Computed values

Nb4Si4BiSb3 (space group I4mm) by PET-OMat-S (machine-learned potential) -> bulk modulus 125 GPa
Be3CdS4 (space group P-43m) by DFT (PBEsol) -> volume 16.6 Å³/atom
L12 FePd3, (311)-oriented surface, 4.6 Å thick film by AM05 -> magnetic moment 1.08 μB/atom
EuCuSb (space group P6_3/mmc) by DFT (PBEsol) -> lattice constant a 4.423 Å, lattice constant c 8.221 Å [lab value: a = 4.513, c = 8.546 Å (hexagonal ABC-type layered, single crystal, 300 K, single-crystal X-ray diffraction)]
V2NAs (space group P6_3/mmc) by OFR2 -> calculated band gap 0.00 eV
Au2Ag3 (space group Fdd2) by r2SCAN meta-GGA -> lattice constant a 9.850 Å, lattice constant b 14.06 Å, lattice constant c 5.093 Å, density 13.52 g/cm³, mean distance to the nearest neighbour 2.809 Å, shortest distance between two atoms 2.805 Å
Ta2WMn (space group Fm-3m), (110)-oriented surface, 11.1 Å thick film by HISS -> density of states within about 0.2 eV of the Fermi level 0.458 states/eV per atom, spin polarisation near the Fermi level -22.27 %, largest spin moment on one atom 4.029 μB
HfNi2Si2 (space group I4/mmm), point defect Al_Ni, 1 of 10 replaced by r2SCAN meta-GGA -> substitution energy 1.01 eV